DFT results

Er6Y2Se7 (space group Fm-3m, No. 225) by DFT-r2SCAN → average volume per atom 24.2 Å^3/atom
KTl2MnCl5 (space group P4/mmm, No. 123) by r2SCAN+rVV10 → average volume per atom 28.8 Å^3/atom
TiCuSi2 (space group P4/nmm) by DFT-r2SCAN → average volume per atom 13.6 Å^3/atom
Tl3MoCl5 (space group Pc, No. 7) by r2SCAN+U+rVV10 → average volume per atom 28.5 Å^3/atom
LaHTe (space group P-6m2, No. 187) by DFT-r2SCAN → average volume per atom 23.1 Å^3/atom
Mn3Cr2Se6 (space group P-3m1, No. 164) by r2SCAN+rVV10 → average volume per atom 20.1 Å^3/atom
Rb2FePd2Se4 (space group Fmmm, No. 69) by r2SCAN+rVV10 → average volume per atom 26.1 Å^3/atom
Cu2GeSe2S (space group Imm2, No. 44) by r2SCAN+rVV10 → average volume per atom 20.2 Å^3/atom
Rb2NiP2 (space group Ibam, No. 72) by DFT-r2SCAN → average volume per atom 28.8 Å^3/atom
CaCu2Si2 (space group I4/mmm, No. 139), no spin by DFT-r2SCAN → average volume per atom 16.1 Å^3/atom [expt.: CaCu2Si2 (I4/mmm): volume = 16.32 Å³/atom (diffraction)]
layered perovskite Na2Eu2Ti3O10 by DFT-r2SCAN → average volume per atom 12.1 Å^3/atom
MgNi3Co2O8 (space group R-3m) by DFT-r2SCAN → average volume per atom 9.7 Å^3/atom
boron nitride (space group P63/mmc, No. 194) by DFT-r2SCAN → average volume per atom 9.3 Å^3/atom [expt.: volume = 9.04 Å³/atom (diffraction)]
HgAu3AsO4 (space group P1, No. 1) by HSE06+D3 → average volume per atom 15.5 Å^3/atom
Be2As2O7 (space group Cmmm, No. 65) by r2SCAN+rVV10 → average volume per atom 9.3 Å^3/atom
Li2InGaTe4 (space group I-4, No. 82) by DFT-r2SCAN → average volume per atom 31.7 Å^3/atom
NdMnCoSiC (space group C2/m, No. 12) by DFT-r2SCAN → average volume per atom 14.6 Å^3/atom
Na3Li5Fe4O12 (space group C2, No. 5) by r2SCAN+U → average volume per atom 9.3 Å^3/atom
B33 HfPt (space group Cmcm) by DFT-PBE → average volume per atom 19.0 Å^3/atom [expt.: HfPt (Pm-3m): volume = 16.85 Å³/atom (diffraction)]
elemental iodine (space group Cmcm, No. 63) by rev-vdW-DF2 → average volume per atom 41.2 Å^3/atom [expt.: I (Cmce): volume = 42.63 Å³/atom (diffraction)]
NaMnZnAs2 (space group I-4m2, No. 119) by DFT-r2SCAN → average volume per atom 21.1 Å^3/atom
Li2TiAg2 (space group P4/nmm, No. 129) by DFT-r2SCAN → average volume per atom 16.5 Å^3/atom
AgTaF9 (space group P1, No. 1) by r2SCAN+rVV10 → average volume per atom 13.4 Å^3/atom
RbCuFeF7 (space group P4mm, No. 99) by DFT-r2SCAN → average volume per atom 14.7 Å^3/atom